DFT results

RuSbAs in Pmn21 | GGA-PBEsol (remark: without LO-TO splitting) | highest Γ-point phonon frequency: 279 cm-1
Hg2STe in I-42d, on the lattice of Cd2STe | GGA-PBEsol (remark: without LO-TO splitting) | highest Γ-point phonon frequency: 261 cm-1
rhombohedral BaNiF₆ in R3̄m, no. 166 | GGA-PBEsol (remark: without LO-TO splitting) | highest Γ-point phonon frequency: 616 cm-1
trigonal SrCd₂N₂ in P3̄m1, no. 164 | SevenNet-0 (machine-learned potential) (remark: without LO-TO splitting) | highest Γ-point phonon frequency: 369 cm-1
wurtzite AlN in P63mc, -0.75% biaxial strain in the (11-20) plane | GGA-PBEsol (remark: without LO-TO splitting) | highest Γ-point phonon frequency: 724 cm-1 [experiment: AlN (F-43m): highest zone-centre phonon 646 cm⁻¹ (film, infrared spectroscopic ellipsometry)]
Sc2RuIr in P4/mmm | PET-OMAD-S (machine-learned potential) (remark: without LO-TO splitting) | highest Γ-point phonon frequency: 331 cm-1
monoclinic ordered In₀.₅Al₀.₅S in C2/c, no. 15 | r2SCAN meta-GGA (remark: without LO-TO splitting) | highest Γ-point phonon frequency: 507 cm-1
rhombohedral SnZnSe₂ in R3m, no. 160, under 2 GPa pressure | vdW-DF2 (remark: without LO-TO splitting) | highest Γ-point phonon frequency: 217 cm-1
LuTi2Ga4 in I4/mmm, +3.6% uniaxial strain along [001], other dimensions held | HSE06 hybrid DFT (remark: without LO-TO splitting) | highest Γ-point phonon frequency: 272 cm-1
orthorhombic Ag₂CdGeS₂Te₂ in Fmm2, no. 42 | DFT-LDA (remark: without LO-TO splitting) | highest Γ-point phonon frequency: 316 cm-1
tetragonal ordered Zr₀.₅Ti₀.₅PtSi in P4̄m2, no. 115 | r²SCAN+D3(BJ) (remark: without LO-TO splitting) | highest Γ-point phonon frequency: 362 cm-1
rhombohedral LiFeO₃ in R3̄, no. 148 | GGA-PBEsol (remark: without LO-TO splitting) | highest Γ-point phonon frequency: 660 cm-1
cubic RuRhP in F4̄3m, no. 216 | GGA-PBEsol (remark: without LO-TO splitting) | highest Γ-point phonon frequency: 352 cm-1
tetragonal SrAuGaN in P4/nmm, no. 129 | PET-MAD-S 1.6 (machine-learned potential) (remark: without LO-TO splitting) | highest Γ-point phonon frequency: 751 cm-1
SrNiGe3 in I4mm | HSE06 hybrid DFT (remark: without LO-TO splitting) | highest Γ-point phonon frequency: 234 cm-1
trigonal ordered In₀.₂₅Ga₀.₇₅P₀.₇₅Sb₀.₂₅ in P3m1, no. 156, biaxially strained by +0.8% in the (112̄0) plane | GGA-PBEsol (remark: without LO-TO splitting) | highest Γ-point phonon frequency: 355 cm-1
trigonal Cd₂HgSTe₂ in P3m1, no. 156 | r2SCAN meta-GGA (remark: without LO-TO splitting) | highest Γ-point phonon frequency: 257 cm-1
hexagonal Hf₂S in P6₃/mmc, no. 194, biaxially strained by -2.4% in the (101̄0) plane | r2SCAN meta-GGA (remark: without LO-TO splitting) | highest Γ-point phonon frequency: 336 cm-1
rhombohedral Mo₂O₃ in R3̄c, no. 167, under uniaxial strain of +1% in the [112̄0] direction | PET-MAD-S 1.6 (machine-learned potential) (remark: without LO-TO splitting) | highest Γ-point phonon frequency: 658 cm-1
trigonal Ga₄Al₂PSb₅ in P3m1, no. 156 | GGA-PBEsol (remark: without LO-TO splitting) | highest Γ-point phonon frequency: 340 cm-1
tetragonal Hf₃CN₂ in I4/mmm, no. 139 | GGA-PBEsol (remark: without LO-TO splitting) | highest Γ-point phonon frequency: 582 cm-1
triclinic H₃F₂ in P1, no. 1, under 3 GPa pressure | PET-OMAD-S+D3(BJ) (machine-learned potential) (remark: without LO-TO splitting) | highest Γ-point phonon frequency: 4167 cm-1
LaCu2InO4 in P-3m1 | SevenNet-0 (machine-learned potential) (remark: without LO-TO splitting) | highest Γ-point phonon frequency: 744 cm-1
rhombohedral Mg₃Zn₄O₇ in R3m, no. 160, +3% (0001) biaxial strain, out-of-plane dimension fixed | r2SCAN meta-GGA (remark: without LO-TO splitting) | highest Γ-point phonon frequency: 631 cm-1
rhombohedral Cu₃AsSe₃S in R3m, no. 160, under 2 GPa pressure | r2SCAN meta-GGA (remark: without LO-TO splitting) | highest Γ-point phonon frequency: 310 cm-1
lonsdaleite Ge, under uniaxial strain of +2% in the [11̄00] direction, other dimensions fixed | optB88-vdW (remark: without LO-TO splitting) | highest Γ-point phonon frequency: 267 cm-1 [experiment: unstrained Ge (4-layer polytype, P63/mmc): highest zone-centre phonon 299 cm⁻¹ (powder, Raman)]
rhombohedral In₇PAs₅Sb in R3m, no. 160 | GGA-PBEsol (remark: without LO-TO splitting) | highest Γ-point phonon frequency: 299 cm-1
rhombohedral HfZrWC₂ in R3m, no. 160 | GGA-PBEsol (remark: without LO-TO splitting) | highest Γ-point phonon frequency: 624 cm-1
Ag4ZrTe3S in Cm | GGA-PBEsol (remark: without LO-TO splitting) | highest Γ-point phonon frequency: 358 cm-1
K2Na2ZrSe4 in C2/m | r2SCAN meta-GGA (remark: without LO-TO splitting) | highest Γ-point phonon frequency: 252 cm-1
cubic CrIr₃ in Pm3̄m, no. 221, under uniaxial strain of +2% in the [111] direction | MACE-MPA-0 (machine-learned potential) (remark: without LO-TO splitting) | highest Γ-point phonon frequency: 181 cm-1
monoclinic Pb₃SnS₄ in C2/m, no. 12, +1.5% (001) biaxial strain, out-of-plane dimension fixed | r2SCAN meta-GGA (remark: without LO-TO splitting) | highest Γ-point phonon frequency: 227 cm-1